1. ordered W0.5Mo0.5Se2 (space group Pmmn, #59), uniaxial [001] strain of -3%: PET-OMAD-S+D3(BJ) (machine-learned potential) (remark: without LO-TO splitting) highest zone-center phonon frequency 352 cm⁻¹
2. Ru4GeSi3 (space group R3), +1.5% uniaxial strain along [0001]: DFT-PBEsol calculated band gap 0.16 eV
3. Zn2AsI (space group P-6m2), at 1 GPa: PET-MAD-S 1.6 (machine-learned potential) volume 22.1 Å³ per atom
4. TiTa3Nb2C3 (space group Cm, #8), -1% (001) biaxial strain: PET-OMat-S (machine-learned potential) volume 13.7 Å³ per atom
5. SrAgSH (space group P4/nmm): DFT (LDA) calculated band gap 1.11 eV
6. TaMnB4 (space group Pmmm, #47): DFT-PBEsol density of states within about 0.4 eV of the Fermi level 0.391 states/eV per atom, largest spin moment on one atom 1.974 μB
7. zinc indium selenide (ZnIn2Se4) (space group I-4, #82), -1% (001) biaxial strain: DFT-PBEsol volume 26.8 Å³ per atom [experimental value: unstrained ZnIn2Se4 (I-4): volume 26.60 Å³/atom (diffraction)]
8. IrCuSbAs (space group P3m1): PET-OMat-S (machine-learned potential) volume 18.6 Å³ per atom